Calculated properties

Calculations on CaS2 (Cmcm) with r2SCAN meta-GGA yield a calculated smallest direct gap of 1.963 eV.

Calculations on Hf₄AlC₂As (P6̄m2) with MACE-MPA-0 (machine-learned potential) yield a formation energy of -0.9 eV/atom.

Calculations on hafnium nickel silicide (HfNiSi₄) (R3̄m) with PET-OMat-S (machine-learned potential) yield a shear modulus (Hill average) of 64.39 GPa, a Young's modulus (Hill average) of 166.2 GPa, an elastic constant C11 of 203.2 GPa, an elastic constant C12 of 106.4 GPa, an elastic constant C13 of 71.05 GPa and an elastic constant C33 of 292.8 GPa.

When CuInS2 (I-42d) is measured, the volume is 21.22 Å³/atom (diffraction). With r2SCAN meta-GGA, we obtain for copper indium sulfide (CuInS₂) (C2/m) a volume of 23 Å³/atom.

Calculations on MgNaAgSnS₄ (I4̄) (ε = +2.4% along [001], all other strain components zero) with HSE06 hybrid DFT yield a calculated smallest direct gap of 2.562 eV.

Calculations on A15 Nb₃Ir (-0.5% (001) biaxial strain) with DFT (PBEsol) yield a density of states within about 0.2 eV of the Fermi level of 0.693 states/eV per atom, an energy relative to the unstrained cell of 1.402 meV/atom and a mean in-plane stress, positive in tension of -2.602 GPa.

Calculations on Hf₂SnS₂Se₄ (P3m1) (-1.5% (0001) biaxial strain) with r²SCAN+rVV10 yield a calculated smallest direct gap of 1.571 eV.

In the lab, unstrained GeO2 (P42/mnm) shows a static permittivity of 14.5 (single crystal, in the basal plane, infrared reflectance). With DFT-LDA, we obtain for rutile GeO₂ (P4₂/mnm) (-2.25% (110) biaxial strain) a static dielectric constant of 13.